{"formula": "C3H7PO2", "sg": "No. 2", "case": "at a pressure of 2 GPa", "xc": "DFT (LDA)", "remark": "doubtful", "conduction-band effective mass [m_e]": 4.08}
{"formula": "Mn4GaC2As", "sg": "No. 187", "xc": "DFT (PBEsol)", "atomic volume [Å³ per atom]": 10.7}
{"formula": "MgVN2", "sg": "No. 166", "case": "non-spin-polarized", "xc": "v2-sregTM", "near-Fermi-level density of states (DOS, window half-width ≈ 0.4 eV) [states/eV per atom]": 0.492}
{"formula": "Cd3HgZnS5", "sg": "R3m", "xc": "hybrid DFT (HSE06)", "unit cell dimension a [angstrom]": 4.099, "lattice constant c [angstrom]": 50.50, "theoretical density [g cm⁻³]": 5.176, "mean NN distance [angstrom]": 2.489}
{"formula": "SiAl2C", "sg": "No. 166", "xc": "MACE-MPA-0 (machine-learned potential)", "remark": "without LO-TO splitting", "ω_max(Γ) [cm-1]": 501}
{"formula": "Mn3Ga", "sg": "No. 25", "xc": "MACE-MPA-0 (machine-learned potential)", "G_VRH [GPa]": 55.98, "polycrystalline Young's modulus (Hill) [GPa]": 137.8, "E − E(P63/mmc) [meV atom⁻¹]": 44.17, "Poisson's ratio (Voigt–Reuss–Hill average)": 0.231, "polycrystalline longitudinal sound velocity [km/s]": 4.496, "polycrystalline transverse sound velocity [km/s]": 2.659}
{"formula": "CdSnMg2O4", "sg": "No. 25", "xc": "hybrid DFT (HSE06)", "remark": "doubtful: it includes the strain energy of another functional's geometry", "ΔEf [eV/atom]": -1.64}
{"formula": "S (sulfur)", "sg": "No. 14", "xc": "DFT (LDA)", "calculated direct band gap [eV]": 2.465}
{"formula": "Na3Sc3Ga2N6", "sg": "No. 174", "case": "(0001) plane strained biaxially by +0.8%", "xc": "DFT (r2SCAN)", "lattice strain perpendicular to the (0001) planes [%]": -0.360}
{"formula": "AlAuB4", "sg": "No. 191", "case": "at a pressure of 9 GPa", "xc": "HSE12s", "calculated energy gap [eV]": 0.00}
{"formula": "HfZrSi2", "sg": "P4/mmm", "xc": "SevenNet-l3i5 (machine-learned potential)", "atomic volume [Å³ per atom]": 19.5}
{"formula": "B1 indium nitride", "xc": "WC", "atomic volume [Å³ per atom]": 12.8, "experimental value": "InN (P63mc): volume = 15.39 Å³/atom (diffraction)"}
{"formula": "XeBr2", "sg": "I4/mmm", "xc": "HSE06+D3", "calculated energy gap [eV]": 3.42}
{"formula": "GeS2", "sg": "P42/nmc", "case": "+3% uniaxial strain along [001]", "xc": "PET-MAD-S 1.6+D3(BJ) (machine-learned potential)", "atomic volume [Å³ per atom]": 23.0, "experimental value": "unstrained GeS2 (I-42d): volume = 22.88 Å³/atom (diffraction)"}
{"formula": "BaCu2Se2", "sg": "Pnma", "xc": "BEEF-vdW", "onset of the high-absorption region (α ≥ 10/μm) [eV]": 1.851, "reflectance (589 nm) [%]": 33.38, "n at 589 nm": 3.576, "extinction coefficient k at 589 nm": 0.729, "n at 193 nm": 1.756, "extinction coefficient k at 193 nm": 2.021}
{"formula": "YSc2P3", "sg": "No. 139", "xc": "DFT (PBEsol)", "atomic volume [Å³ per atom]": 19.5}